First-principles data

When SiC (silicon carbide) in P6̄m2, #187 is calculated with PBEsol, the volumetric mass density is 3.719 g cm⁻³, the avg. NN distance rNN is 2.081 Å, the unit-cell parameter a is 2.839 Å, the cell parameter along the c axis is 2.565 Å and the shortest Si–X distance (X any atom) is 2.081 Å. Experiment gives SiC (α (6H), P63mc) a density of 3.2 g/cm³.

When γ-tungsten trioxide is calculated with PBE, the shortest W–X distance (X any atom) is 1.786 Å.

When Sc3Ga3WO12 in R3 (on the lattice of In3Ga3WO12) is calculated with optB86b-vdW, the computed minimum vertical band gap is 3.314 eV.

When Ba₂TiSnO₆ in P4/mmm, #123 is calculated with BLYP (remark: doubtful: it includes the strain energy of another functional's geometry), the formation enthalpy is -2.69 eV/atom.

When SnReS2Se2 in P3m1 (-2% biaxial strain in the (0001) plane) is calculated with r2SCAN+D3(BJ), the lattice strain Δd/d0 of the (0001) planes is 0.989 %.

We ran PBE on wurtzite gallium nitride and found that its computed Eg is 1.74 eV. In the lab, GaN (P63mc) shows a band gap of 3.36 eV (300 K, direct).

When CdZnTe₂ in P4̄m2, #115 (ε_biax = -3% in the (001) plane, all other strains zero) is calculated with PBE (remark: doubtful), the mean high-frequency relative permittivity is 8.940 and the polarization-averaged long-wavelength refractive index is 2.990.

We ran PBE on AuAg2Bi2 in Cmce (+2.4% biaxial strain in the (100) plane) (remark: doubtful) and found that its density of electronic states g(E) within roughly 0.2 eV on either side of the Fermi level is 0.437 states/eV per atom.

When hexagonal sodium antimonide in P6₃/mmc, #194 (+1.5% biaxial strain parallel to (0001)) is calculated with PBE+D3(BJ), the mean atomic volume is 28.7 Å3/atom. Measurements on unstrained Na3Sb (P63/mmc) find a volume of 29.48 Å³/atom (diffraction).

When Co2NiSi6 in I4/mmm (+1% uniaxial strain along [100]) is calculated with PBE, the mean atomic volume is 13.0 Å3/atom.

When ScLuO3 in R-3c is calculated with PBEsol, the K0 is 141 GPa.

We ran PBE on Cr₂PdB in I4̄, #82 and found that its formation enthalpy is -0.05 eV/atom.

When AgInBr₄ in P3m1, #156 is calculated with r2SCAN+D4, the computed Eg is 0.00 eV.

We ran PBEsol on ZrTi₅N₆ in C2/m, #12 (uniaxially strained by +0.5% along [100]) and found that its mean atomic volume is 9.8 Å3/atom.

When LaScNiO₄ in I4mm, #107 is calculated with LAK (remark: doubtful: it includes the strain energy of another functional's geometry), the formation enthalpy is -2.80 eV/atom.

We ran PBEsol on Co8BN in P-42m and found that its formation enthalpy is 0.37 eV/atom.

We ran PBEsol on AuCu₃Sb₄ in P2/m, #10 and found that its mean atomic volume is 20.0 Å3/atom.

When TaNbN₂ in P3m1, #156 is calculated with r2SCAN, the density of electronic states g(E) within roughly 0.2 eV on either side of the Fermi level is 0.229 states/eV per atom and the mean carrier speed at the Fermi energy is 3.346 10⁵ m/s.

When Ba2RuNbO6 in P4/mmm (+3% biaxial strain in the (001) plane) is calculated with RPBE, the density of electronic states g(E) within roughly 0.2 eV on either side of the Fermi level is 0.281 states/eV per atom, the spin polarisation in the vicinity of the Fermi level is -51.52 % and the largest on-site spin moment is 0.809 μB.

We ran LAK on HfGeO₄ (hafnium germanate) in Cmmm, #65 (+2% biaxial strain parallel to (001)) and found that its mh* (harmonic average over directions) is 1.826 m₀, its E_strained − E_unstrained is 9.218 meV atom⁻¹ and its avg. in-plane stress (+ = tension) is 7.577 GPa.

We ran PBE on Zn3SiO5 in P4/nmm (+0.5% biaxial strain in the (001) plane) and found that its mean atomic volume is 11.1 Å3/atom.

We ran PET-MAD-S 1.6 (machine-learned potential) on Ge₅Si₃ in P3m1, #156 and found that its mean atomic volume is 21.7 Å3/atom.

When TiAs (titanium arsenide) in Fm3̄m, #225 (-4.5% biaxial strain parallel to (001)) is calculated with optB88-vdW, the density of electronic states g(E) within roughly 0.2 eV on either side of the Fermi level is 0.745 states/eV per atom, the mean carrier speed at the Fermi energy is 4.532 10⁵ m/s, the E_strained − E_unstrained is 77.63 meV atom⁻¹ and the avg. in-plane stress (+ = tension) is -17.64 GPa.

When TaMoSe2Te2 in P-6m2 (+1.2% biaxial strain in the (0001) plane) is calculated with SCAN, the density of electronic states g(E) within roughly 0.2 eV on either side of the Fermi level is 0.675 states/eV per atom.